[r2SCAN+rVV10] GaGe2SbSe5 (P3m1), on the lattice of ScGe2SbSe5: N(E) within ~0.2 eV of EF = 0.238 states/eV per atom
[AM05] ordered Hf₀.₅Zr₀.₅MoN₂ (P2/m, monoclinic): N(E) within ~0.2 eV of EF = 0.302 states/eV per atom
[HSE06+D3(BJ)] Sn3S5Te (Cm), on the lattice of W3S5Te: N(E) within ~0.2 eV of EF = 0.251 states/eV per atom
[AM05+SOC] Bi2O2Te (I4/mmm), +2% uniaxial strain along [001]: N(E) within ~0.2 eV of EF = 0.102 states/eV per atom
[SCAN] MoRu (P2₁/m, monoclinic): N(E) within ~0.2 eV of EF = 0.973 states/eV per atom
[PBEsol+SOC] MgYAu₄ (F4̄3m, cubic): N(E) within ~0.2 eV of EF = 0.561 states/eV per atom
[GGA-PBEsol] Ba2Pt2Zn (R-3m), on the lattice of Ba2Rh2Zn: N(E) within ~0.2 eV of EF = 0.530 states/eV per atom
[SG4] VMoN (P4/nmm, tetragonal): N(E) within ~0.2 eV of EF = 0.551 states/eV per atom
[LDA] Sr₂N₂F (C2/c, monoclinic): N(E) within ~0.2 eV of EF = 0.342 states/eV per atom
[LAK] face-centered cubic elemental silver, (111) biaxial strain, ε = -1.5%: N(E) within ~0.2 eV of EF = 0.271 states/eV per atom, mean magnitude of the group velocity on the Fermi surface = 14.49 10⁵ m/s, directionally averaged bare plasma frequency = 9.025 eV, ωp (basal plane) = 9.063 eV, bare c-axis plasma frequency ωp,c = 8.948 eV, direction-averaged ρλ = 9.006 10⁻¹⁶ Ω m²; vs measured: unstrained Ag (Fm-3m): plasma energy = 9.2 eV (optical constants), plasma energy = 9.2 eV (Drude plasma energy), plasma energy = 9.01 eV
[WC] ScZrCu₂Ga₂ (P6̄m2, hexagonal): N(E) within ~0.2 eV of EF = 0.715 states/eV per atom
[r²SCAN] tungsten diboride (Pmmn, orthorhombic): N(E) within ~0.2 eV of EF = 0.149 states/eV per atom, directionally averaged bare plasma frequency = 4.477 eV, direction-averaged ρλ = 18.86 10⁻¹⁶ Ω m²
[AM05] alpha-tungsten monocarbide, (112̄0) biaxial strain, ε = +3%: N(E) within ~0.2 eV of EF = 0.142 states/eV per atom, total energy per atom referenced to zero strain = 51.41 meV per atom, mean in-plane normal stress in the tension-positive convention = 26.13 GPa
[GGA-PBEsol] Li5Cd4 (P-3m1): N(E) within ~0.2 eV of EF = 0.367 states/eV per atom
[optB88-vdW] Y2RuCoZn (Imm2): N(E) within ~0.2 eV of EF = 0.780 states/eV per atom
[GGA-PBEsol] Ga₃AlN₃Sb (Cm, monoclinic), (001) biaxial strain, ε = -1.2%: N(E) within ~0.2 eV of EF = 0.061 states/eV per atom, total energy per atom referenced to zero strain = 2.088 meV per atom, mean in-plane normal stress in the tension-positive convention = -1.928 GPa
[r²SCAN] W₂CuAl (Pmmm, orthorhombic): N(E) within ~0.2 eV of EF = 0.447 states/eV per atom, directionally averaged bare plasma frequency = 5.659 eV, direction-averaged ρλ = 10.40 10⁻¹⁶ Ω m²
[HISS] Nb₂IrCo₅ (Amm2, orthorhombic): N(E) within ~0.2 eV of EF = 0.306 states/eV per atom
[r²SCAN] Ir₄In₄AlB (C2/m, monoclinic): N(E) within ~0.2 eV of EF = 0.314 states/eV per atom
[LDA (VWN)] HfTe (Pnma, orthorhombic): N(E) within ~0.2 eV of EF = 0.350 states/eV per atom
[r²SCAN] Fe3Ge (Pm-3m), +1.6% biaxial strain in the (001) plane: N(E) within ~0.2 eV of EF = 0.390 states/eV per atom, mean magnitude of the group velocity on the Fermi surface = 5.290 10⁵ m/s, spin polarization P close to the Fermi level = 6.52 %, maximum spin magnetic moment on a single atom = 2.769 μ_B, total energy per atom referenced to zero strain = 3.232 meV per atom, mean in-plane normal stress in the tension-positive convention = 2.533 GPa; vs measured: unstrained Fe3Ge (Pm-3m): ordered moment = 2.2 μB (for Fe, magnetization and Mossbauer spectroscopy)
[OFR2] W6PtGa (Pm-3) (remark: doubtful): N(E) within ~0.2 eV of EF = 0.457 states/eV per atom
[GGA-PBEsol] Ta₂Mo (P3̄m1, trigonal): N(E) within ~0.2 eV of EF = 0.960 states/eV per atom, VRH shear modulus G = 56.54 GPa, Young's modulus E in the Hill approximation = 156.8 GPa, C11 = 301.0 GPa, C12 = 186.9 GPa, C13 = 199.0 GPa
[HSE03] BaCu2As2 (P4/nmm), +1.2% shear strain between [001] and [100]: N(E) within ~0.2 eV of EF = 0.332 states/eV per atom, total energy per atom referenced to zero strain = 0.515 meV per atom, shearing stress (τ) = 0.690 GPa